Calculated properties

DFT-PBEsol run on BaAl2ZrO6 (R32, rhombohedral) finished: volume = 10.8 Å³ per atom
PET-OMAD-S (machine-learned potential) run on Cs4Sb3Br3 (Cm, monoclinic) finished: volume = 44.7 Å³ per atom
SevenNet-0 (machine-learned potential) run on AlB2-type titanium diboride finished: volume = 8.6 Å³ per atom [experiment: volume = 8.59 Å³/atom (diffraction)]
PET-MAD-S 1.6+D3(BJ) (machine-learned potential) run on SnTiSSe3 (P3m1, trigonal) finished: volume = 23.3 Å³ per atom